Calculated properties

HSE06 hybrid DFT gives LiAcFeH6 (P3m1) (-1.5% uniaxial strain along [0001], other dimensions held) a mean nearest-neighbor separation of 1.744 Å, a minimum first-shell coordination distance d_min of Li of 1.972 Å and a distance from Li to its farthest first-shell neighbor of 1.972 Å.

rev-vdW-DF2 predicts that Mo2O2ICl7 (No. 1) (ε_biax = +1.5% in the (100) plane) has an electron effective mass of 1.38 m_0.

DFT-LDA gives Mg4STe3 (No. 160) (remark: without LO-TO splitting) a top zone-centre optical mode of 369 1/cm.

MGGAC predicts that Ni12Pt3Fe (No. 123) has a net magnetization of 0.83 Bohr magnetons per atom.

HSE06 hybrid DFT gives chalcopyrite GaAgTe2 (uniaxial ε_[110] = +1%, ε⊥ = 0) a mean nearest-neighbor separation of 2.686 Å, a minimum first-shell coordination distance d_min of Te of 2.647 Å and a distance from Te to its farthest first-shell neighbor of 2.813 Å.

r2SCAN+rVV10 gives Ge2STe (No. 38) a cell volume per atom of 24.0 Å³ per atom.

MS0 gives C2As2F12N2Te4 (No. 14) (pressure: 2 GPa) (remark: doubtful) a hole effective mass (harmonic mean over directions) of 3.384 m_0.

rev-vdW-DF2 predicts that SeOH2 (No. 29) has an electron effective mass of 0.42 m_0.

HSE06+D3(BJ) gives La2S2Te (No. 160) a theoretical lowest direct bandgap of 2.303 eV.

DFT (PBEsol) gives Al3Ga2InN6 (No. 156) (ε_biax = -0.75% in the (0001) plane) a strain along the (0001) plane normal of 0.412 %.

r2SCAN meta-GGA predicts that cubic K2SnCl6 (Fm-3m) (+2% biaxial strain in the (001) plane, other dimensions held) has a mean nearest-neighbor separation of 2.696 Å, a minimum first-shell coordination distance d_min of Sn of 2.441 Å and a distance from Sn to its farthest first-shell neighbor of 2.450 Å.

DFT (PBEsol) predicts that Li3RbS2 (No. 12) (ε_biax = +2.25% in the (100) plane, all other strains zero) has a theoretical lowest direct bandgap of 2.925 eV.

r2SCAN meta-GGA predicts that SnAu2Sb (No. 166) has a cell length a of 4.073 Å, a lattice parameter c of 19.30 Å, a calculated density of 11.40 g/cm³ and a mean nearest-neighbor separation of 2.847 Å.

DFT (PBEsol) gives tetragonal Pb3O4 (uniaxial ε_[110] = -3.6%, ε⊥ = 0) a hole effective mass (harmonic mean over directions) of 0.954 m_0, a total energy per atom referenced to zero strain of 6.611 meV per atom and an applied uniaxial stress (σ > 0 for tension) of -2.959 GPa.

LAK gives rock-salt TaC (No. 225) a theoretical band gap of 0.00 eV.

r2SCAN meta-GGA predicts that MnP-type MoAs (+0.75% [010] uniaxial strain) has a cell length a of 6.025 Å, a b-axis length of 3.406 Å, a lattice parameter c of 6.362 Å, a calculated density of 8.694 g/cm³, a mean nearest-neighbor separation of 2.537 Å and a minimum first-shell coordination distance d_min of As of 2.537 Å.

DFT (PBEsol) gives Cd4Se3Te (No. 160) a formation energy from the elements of -0.50 eV per atom.

r2SCAN+rVV10 gives h-BN (No. 194) (ε_biax = -4.5% in the (0001) plane, all other strains zero) (remark: doubtful) a hole effective mass (harmonic mean over directions) of 0.978 m_0.

HSE06 hybrid DFT predicts that YRuF6 (No. 166) has a highest spin moment of any atom of 0.870 μB.

DFT-LDA predicts that Ga2Nb5C3 (No. 166) has a N(E) within ~0.2 eV of EF of 0.333 states/eV per atom.

PET-OMat-S (machine-learned potential) predicts that Co2TiGe (No. 221) has an arithmetic mean of the Voigt and Reuss shear moduli of 68.51 GPa, a polycrystalline Young's modulus (Hill) of 179.6 GPa, a max. Γ phonon freq. (computed cell) of 314.1 1/cm, an energy per atom referenced to the Fm-3m atomic arrangement of 150.8 meV per atom and a Poisson's ratio (Voigt–Reuss–Hill average) of 0.311.

HSE06 hybrid DFT gives chalcopyrite-type CuPN2 an electron effective mass of 0.38 m_0.

SevenNet-l3i5 (machine-learned potential) gives GaInS3 (No. 160) (remark: doubtful: it includes the strain energy of another functional's geometry) a formation energy from the elements of -0.48 eV per atom.

HSE06 hybrid DFT predicts that Pb4SbBr5 (No. 12) (lattice parameters set to Ba4SbBr5 values) has a theoretical band gap of 0.93 eV.

r2SCAN meta-GGA gives Co2Fe3Cr2 (No. 8) (remark: doubtful: it relaxed to a cell whose proportions differ from the given one's by over 8%) a cell volume per atom of 11.3 Å³ per atom.

DFT-LDA predicts that SiPd2 (No. 139) (under +2.25% shear between [100] and [001]) has a N(E) within ~0.2 eV of EF of 0.361 states/eV per atom.

PET-OMat-S (machine-learned potential) gives BiIn3Cu2 (No. 42) a formation energy from the elements of 0.05 eV per atom.

DFT (PBEsol) predicts that V2MgO4 (No. 63) (ferromagnetic (010) planes stacked antiferromagnetically) has a N(E) within ~0.4 eV of EF of 0.589 states/eV per atom, a highest spin moment of any atom of 1.240 μB and an energy relative to the solution obtained from ferromagnetic initial spins of -54.25 meV per V atom. In the lab, V2MgO4 (tetragonally distorted spinel, I-4m2) shows an ordered moment of 0.47 μB (for V, neutron diffraction).

DFT (PBEsol) gives C4H7I2NSe2 (Cc) a mean distance between the Se site and its first-shell neighbors of 1.905 Å.

HSE06 hybrid DFT gives InAlCu2O4 (No. 166) (lattice parameters set to Cu2InGaO4 values) an electron effective mass of 0.63 m_0.

BLYP gives TiZnCu2S4 (No. 31) (remark: doubtful: it includes the strain energy of another functional's geometry) a formation energy from the elements of -0.90 eV per atom.

PET-OMAD-S (machine-learned potential) gives In2Cu4Ca3 (No. 12) an arithmetic mean of the Voigt and Reuss shear moduli of 19.77 GPa, a polycrystalline Young's modulus (Hill) of 52.85 GPa, a Poisson's ratio (Voigt–Reuss–Hill average) of 0.337, a longitudinal sound speed in the polycrystalline material of 3.894 km/s, an isotropic aggregate VS of 1.933 km/s and a Debye temperature ΘD from the average sound velocity of 233.9 K.